Calculated properties

Calculations on ordered Zr4Zn0.5Cd1.5O (P1) with r2SCAN meta-GGA yield an average volume per atom of 19.0 Å^3/atom.
With r²SCAN+D3(BJ), we obtain for stibnite-type bismuth sulphide a formation energy of -0.50 eV per atom. As measured, it has a formation enthalpy of -143.1 kJ/mol (298 K, tabulated standard enthalpy of formation).
With HSE06 hybrid DFT, we obtain for the (010) surface plane of LaBiO2Se (P2_1/m) (t_film = 8.1 Å) a CBM depth below vacuum of 1.70 eV.
With r2SCAN meta-GGA, we obtain for the (100) surface of ScZr2Ni2 (P4/mbm) (3.6 Å film) a workfunction of 3.41 eV.
Calculations on a sheet of VSn2Se6 (R-3) (1L) with HSE06+D3(BJ) (remark: not the ground state; doubtful) yield an electronic DOS in a window of about ±0.2 eV centered on the Fermi energy of 0.249 states/eV per atom.
With r2SCAN meta-GGA, we obtain for a neutral missing In atom in Pd5CuIn2 (Pbam) (simulation box of 32 atoms) an average nearest-neighbor outward relaxation at the defect site of -0.038 angstrom and a maximum change in position of a host atom of 0.184 angstrom.
With MACE-MPA-0 (machine-learned potential), we obtain for NbAu2Zn3 (P4/mmm) a polycrystalline shear modulus in the Voigt-Reuss-Hill approximation of 36.62 GPa, a Young's modulus (Voigt–Reuss–Hill average) of 100.3 GPa, a stiffness matrix element C11 of 181.6 GPa, a stiffness matrix element C12 of 105.2 GPa, a stiffness matrix element C13 of 109.8 GPa and a stiffness matrix element C33 of 147.4 GPa.
Calculations on ZrHg (P4/mmm) with r2SCAN meta-GGA yield an electronic DOS in a window of about ±0.4 eV centered on the Fermi energy of 0.909 states/eV per atom.
Calculations on the (100) surface plane of LaAu2ZnGa (I-4m2) (t_film = 8.6 Å) with HSE06 hybrid DFT (remark: doubtful: it includes the strain energy of another functional's geometry) yield a surface energy per unit area of 1.05 J m⁻².
With HSE12s, we obtain for the (110) surface of LaOH (F-43m) (6.0 Å film) an E_vac − E_VBM of 4.86 eV.
With DFT-LDA, we obtain for Br incorporated on the Cl sublattice (site 2 of 2) in rubidium chloride (R3m) (on 1 of 14 sublattice sites) a computed max. energy gap near EF of 4.191 eV and a computed highest occupied to lowest unoccupied eigenvalue gap of 4.191 eV. In experiments on undoped RbCl (NaCl type, Fm-3m), the band gap is 8.2 eV.
With r2SCAN meta-GGA, we obtain for the (10-10) surface plane of Y3Ni2CuAl3 (P-62m) (t_film = 18.1 Å) a workfunction of 2.98 eV.
With DFT (PBEsol), we obtain for Cu4Al2InBS8 (C2) a hole conductivity effective mass (directional harmonic mean) of 0.750 m_0, a median energy of optical excitations of 5.359 eV and an excess enthalpy over a mechanical mixture of I-4 Cu2AlBS4 and I-4 Cu2AlInS4 of 39.05 meV per atom.
With GAM, we obtain for P incorporated on the O sublattice (next to 5 Hf and 1 Zr) in Hf3ZrO (P1) (on 1 of 6 sublattice sites) (remark: doubtful: it includes the strain energy of another functional's geometry) a substitution energy E_sub of 3.89 eV.
With HSE06 hybrid DFT, we obtain for Ta2W3Mo2 (R-3m) (remark: doubtful: it includes the strain energy of another functional's geometry) a formation energy of -0.14 eV per atom.
With optB88-vdW, we obtain for the (100) surface of Ba3Sr2Ca (Cmmm) (6.6 Å film) (remark: doubtful) an electronic DOS in a window of about ±0.2 eV centered on the Fermi energy of 1.283 states/eV per atom.